First-principles data

Ca₅Ga₂As₆ [Pbam], +2.4% biaxial strain in the (100) plane, other dimensions held | PBE0 | calculated smallest direct gap: 1.456 eV
Bi3Se4Br [C2/m] | DFT (PBE) | calculated smallest direct gap: 1.029 eV
AlGa₃O₆ [Cm] | PBE0@PBE | calculated smallest direct gap: 5.253 eV; vs experiment: Al0.5Ga1.5O3 (alloy, monoclinic beta, C2/m): band gap 5.15 eV (film, XPS energy loss onset)
KSbF6 [P42/mcm] | WC | calculated smallest direct gap: 4.452 eV
Pb6S5Se [C2/m] | LDA (VWN) | calculated smallest direct gap: 0.292 eV
InGa₂AlP₄ [Cm], -2% biaxial strain in the (010) plane | GLLB-SC | calculated smallest direct gap: 2.429 eV
LiSbO₂ [R3̄m] | GW (G0W0@PBE) | calculated smallest direct gap: 1.714 eV
Sc2Ge2Te5 [P-3m1], +1% uniaxial strain along [1-100] | PBEsol0 | calculated smallest direct gap: 1.656 eV
AlBAs₂, two-dimensional structure | PBE0@PBE | calculated smallest direct gap: 2.856 eV
GeWO₅ [I4mm] | HSE06@PBE | calculated smallest direct gap: 4.018 eV
zinc sulfide [P6₃mc], +1.6% biaxial strain in the (11-20) plane | GLLB-SC | calculated smallest direct gap: 3.494 eV; vs experiment: unstrained ZnS (zincblende, F-43m): band gap 3.68 eV (300 K)
CdZnSe₂ [P3m1] | B3LYP | calculated smallest direct gap: 1.934 eV; vs experiment: CdZnSe2 (alloy, F-43m): band gap 2.1 eV (experimental value quoted from Adachi's 2009 compilation)
Mg2Si [Fm-3m] | DFT-LDA | calculated smallest direct gap: 1.803 eV; vs experiment: smallest direct gap 2.17 eV
lead metaniobate [R3], +1% biaxial strain in the (0001) plane, other dimensions held | DFT (PBEsol) | calculated smallest direct gap: 2.597 eV
Ga₃TeS₂, two-dimensional structure, +3% uniaxial strain in its plane, at right angles to a shortest lattice vector | DFT (PBEsol) | calculated smallest direct gap: 1.362 eV
magnesium zirconate [Amm2] | HSE06@PBE | calculated smallest direct gap: 3.930 eV